Calculated properties

Te2O5 (P21) by HSE06 -> calculated band gap 3.17 eV
Ga2Si2O7 (P21/c) by HSE06 -> calculated band gap 5.81 eV
K2NiF4-type TiSr2O4 by an optimally tuned hybrid with spin-orbit coupling -> calculated band gap 4.06 eV; vs experiment: band gap 3.46 eV (K2MgF4-type layered perovskite, powder, diffuse reflectance spectroscopy)
N2S3O (Cc) by DD-r2SCANH -> calculated band gap 4.15 eV
Mo5Ag4O17 (P-1) by HSE06 -> calculated band gap 3.27 eV
BeCd3Te4 (I-42m) by DD-r2SCANH with spin-orbit coupling -> calculated band gap 2.09 eV
Dy2CF2 (P-3m1) by r2SCAN+rVV10 (remark: 4f levels left out) -> calculated band gap 1.38 eV
Al2CaP2 (P63/mmc) by HSE06 -> calculated band gap 0.87 eV
GaAsO4 (C2221) by HSE06 -> calculated band gap 5.44 eV
ScCuCd2 (I4/mmm) by r²SCAN -> calculated band gap 0.00 eV
InSr3P3 (Pnma) by HSE06 -> calculated band gap 1.48 eV
AlZn2CuSe4 (I-42m) by HSE06 -> calculated band gap 2.19 eV
TaKO3 (Pm-3m) by HSE06 -> calculated band gap 3.59 eV; vs experiment: band gap 3.5 eV (powder, diffuse reflectance)
CrMn2O6 (P-31m) by HSE06 -> calculated band gap 1.12 eV
CdAuPd4 (C2/m) by r²SCAN -> calculated band gap 0.00 eV
BaMoTeO5F2 (P21/c) by HSE06 -> calculated band gap 3.90 eV